| crystal | symmetry | case | theory | remark | result | experiment |
|---|---|---|---|---|---|---|
| TiSnS2Se2 | - | sheet | DFT (PBEsol) | doubtful | work function 5.69 eV | - |
| NiAs-type MgTe | P63/mmc | (10-10) surface, 11.0 Å film | AM05 | - | γ_surf 0.51 J/m^2 | - |
| monoclinic Al3LuO6 | Cm, monoclinic | - | DFT (PBE) | - | CBM effective mass 0.37 m₀ | - |
| monoclinic PdPt7GeSi7 | Pm, monoclinic | V_Si (q = 0) (site 4 of 7), vs. pure elements, 32 atoms/cell | PET-OMAD-S (machine-learned potential) | - | E_f 1.35 eV | - |
| rhombohedral BiP | R3m, rhombohedral | - | DFT (PBEsol) | - | a-axis length 4.065 Å; lattice parameter c 10.37 Å; crystal density 8.059 g cm⁻³; average nearest-neighbor distance ⟨dNN⟩ 2.745 Å; minimum interatomic distance 2.745 Å | - |
| monoclinic SnZnSbP | Cc, monoclinic | - | rSCAN | doubtful: it includes the strain energy of another functional's geometry | ZnSnSb2–ZnSnP2 mixing energy (I-42d endmembers as reference) 28.07 meV/atom | - |
| α-GeSe | Pnma | sheet, 1 layer | rev-vdW-DF2 | doubtful | energy of cleavage 0.46 J/m^2 | - |
| B20 MnSi(001) slab | - | 4.5 Å thin film | DFT (PBEsol) | - | work function 4.46 eV | - |
| rhombohedral Cd2GeSiO6 | R3, rhombohedral | - | DFT (PBE) | - | atomic volume 11.3 A^3/atom | - |
| C40 TaSi2(0001) slab | - | 6.6 Å thin film | DFT (PBE) | - | work function 4.18 eV | TaSi2 (P6222): work function 4.71 eV (298 K) |
| orthorhombic AlBP2 | Imm2, orthorhombic | - | r2SCAN meta-GGA | - | mean density of states in a window of roughly ±0.4 eV centred on EF 0.128 states/eV per atom | - |
| columbite-type SnO2 | - | - | r2SCAN meta-GGA | - | atomic volume 11.9 A^3/atom | SnO2 (P42/mnm): volume 11.97 Å³/atom (diffraction) |
| monoclinic ordered SnS0.5Te0.5(010) slab | Cm, monoclinic | 6.4 Å thin film | HSE06 hybrid DFT | doubtful: the step to a band edge, which was taken from another method's bands, may not hold here | conduction band minimum below the vacuum level 4.02 eV | - |
| monoclinic Al5GaP6 | Cm, monoclinic | V_Al (q = 0) (site 1 of 5), supercell of 36 atoms | DFT (PBE) | - | average outward displacement of the defect's nearest neighbors -0.032 Å; maximum atomic displacement in the host lattice 0.046 Å | - |
| trigonal ordered ZnS0.5Se0.5(11-20) slab | P3m1, trigonal | 4.0 Å thin film | DFT (PBE) | - | calculated electronic band gap 2.76 eV | - |
| monoclinic In3AsP2 | Cc, monoclinic | - | r2SCAN meta-GGA | - | hole effective mass (harmonic mean over directions) 0.122 m₀ | - |